Calculated properties

| Formula | Space group | Case | Theory | Remark | Result | measured |
|---|---|---|---|---|---|---|
| WAu (110) surface | Pm3̄m | 9.0 Å film | r2SCAN meta-GGA | - | density of states within about 0.2 eV of the Fermi energy 1.106 states/eV per atom | - |
| NbW₂ (0001) surface | P3̄m1 | 11.0 Å film | r2SCAN+SOC | - | density of states within about 0.2 eV of the Fermi energy 0.805 states/eV per atom | - |
| In₂AlSb₃ (100) surface | Pmmn | 12.5 Å film | SOGGA | - | density of states within about 0.2 eV of the Fermi energy 0.369 states/eV per atom | - |
| ZrTa8Nb2 | - | (001) film, about 7 Å thick (on the ordered crystal's own axes), with Hf for the outermost Ta | HISS | - | density of states within about 0.2 eV of the Fermi energy 0.853 states/eV per atom | - |
| MgIr₄ | - | (110)-oriented slab, about 13 Å thick ({210} on the underlying cubic axes), with Ru for the outermost Ir | r2SCAN meta-GGA | - | density of states within about 0.2 eV of the Fermi energy 0.985 states/eV per atom | - |
| Sc₂CoIn | P4/mmm | - | N12 | - | density of states within about 0.2 eV of the Fermi energy 0.516 states/eV per atom; avg. Fermi velocity v_F 3.694 10⁵ m/s; spin polarization near the Fermi level 3.49 %; largest local spin magnetic moment μ_spin 0.879 Bohr magnetons | - |
| HfCoSi (001) surface | Pnma | 14.0 Å film | HISS | - | density of states within about 0.2 eV of the Fermi energy 0.478 states/eV per atom | - |
| CoNi2B | Cmcm | - | r2SCAN meta-GGA | - | density of states within about 0.2 eV of the Fermi energy 0.701 states/eV per atom; spin polarization near the Fermi level -43.80 %; largest local spin magnetic moment μ_spin 1.605 Bohr magnetons | - |
| La3AuGa3Ge2 | P-62m | (10-10) surface, 18.9 Å film | N12 | - | density of states within about 0.2 eV of the Fermi energy 0.504 states/eV per atom | - |
| VMn₂Ga | Fm3̄m | - | LDA+SOC | doubtful | density of states within about 0.2 eV of the Fermi energy 0.935 states/eV per atom; largest local spin magnetic moment μ_spin 1.449 Bohr magnetons; magnitude of the largest atomic orbital magnetic moment 0.037 Bohr magnetons | ordered moment 1.28 μB (for Mn, with roughly 8% anti-site disorder, at 6 K, by neutron diffraction) |
| YRh₄Ga₂Al (101̄0) surface | R3̄m | 6.2 Å film | DFT (PBEsol) | - | density of states within about 0.2 eV of the Fermi energy 0.434 states/eV per atom | - |
| HfPt₂Cu | - | (100)-oriented slab, about 8 Å thick ({110} on the underlying tetragonal axes) | r2SCAN meta-GGA | - | density of states within about 0.2 eV of the Fermi energy 0.802 states/eV per atom | - |
| Sc₃Ir₂Cu (100) surface | Cmmm | 6.8 Å film | r2SCAN meta-GGA | - | density of states within about 0.2 eV of the Fermi energy 0.638 states/eV per atom | - |
| Tb₂Fe₂CSi₂ (010) surface | C2/m | 7.8 Å film | DFT (PBEsol) | - | density of states within about 0.2 eV of the Fermi energy 2.430 states/eV per atom; spin polarization near the Fermi level -68.29 %; largest local spin magnetic moment μ_spin 5.910 Bohr magnetons | - |
| UMoC₂ (001) surface | Pnma | 11.0 Å film | r2SCAN meta-GGA | - | density of states within about 0.2 eV of the Fermi energy 1.059 states/eV per atom | - |
| ScFeSi (100) surface | I4/mmm | 9.6 Å film | DFT (PBEsol) | - | density of states within about 0.2 eV of the Fermi energy 0.803 states/eV per atom; spin polarization near the Fermi level -38.89 %; largest local spin magnetic moment μ_spin 1.561 Bohr magnetons | - |